Within r²SCAN, CsSnClIBr [P4/mmm] (1 + 1 superlattice) is found to have a hole mass (harmonic mean over directions) of 0.049 m_e.

ordered CdPbS0.5Se0.5Te [Pm] (1:1 superlattice) was studied in LDA (remark: doubtful: it includes the strain energy of another functional's geometry), where its formation energy equals -0.3 eV/atom.

Au (gold) [Fm-3m] was studied in PBEsol, where its Drude plasma energy (mean over directions) equals 8.944 eV and its resistivity times mean free path, ρλ (mean over directions) equals 8.345 10⁻¹⁶ Ω m². In the lab, it shows a plasma energy of 9.03 eV.

Within rev-vdW-DF2, an ultrathin sheet of WTe2 (tungsten telluride) (bilayer, one layer rotated by 180°, Te directly above W) is found to have a calculated band gap of 1.1 eV.

Within PBE+D3(BJ), NbWS2Se2 [Pm] (1:1 superlattice) is found to have a volume of 19 Å³/atom.

Within PBEsol, NiAs-type chromium monotelluride is found to have a calculated band gap of 0.0 eV. Experiment gives it a band gap of 0 eV (B8_1 (NiAs type), metallic, no gap).

Within PBEsol, ordered CdS0.5Te0.25Se0.25 [I-42m] is found to have a hole mass (harmonic mean over directions) of 0.175 m_e.

Nb2AsP [Imm2] was studied in PBE, where its lattice constant a equals 3.382 Å, its lattice constant b equals 3.430 Å, its lattice constant c equals 11.59 Å, its density equals 7.203 g/cm³, its mean distance to the nearest neighbour equals 2.564 Å and its mean distance from Nb to its 6 nearest neighbours equals 2.589 Å.

Within LDA, an ultrathin sheet of SnBiSbTe4 (2L, θ = 180°, Te atop Te) (remark: doubtful) is found to have an ionization potential of 5.1 eV.

Within HSE06@PBE, a sheet of WSeTe (two layers, parallel, Te over a hollow) is found to have a calculated smallest direct gap of 1.614 eV.

Within MACE-MPA-0+D3(BJ) (machine-learned potential), ordered Cs0.5Rb0.5O [Pmmm] (2:2 superlattice) is found to have a bulk modulus of 24 GPa.

Within PET-OMAD-S (machine-learned potential), Pt [Fm-3m] is found to have a volume of 15 Å³/atom. In the lab, it shows a volume of 15.09 Å³/atom (diffraction).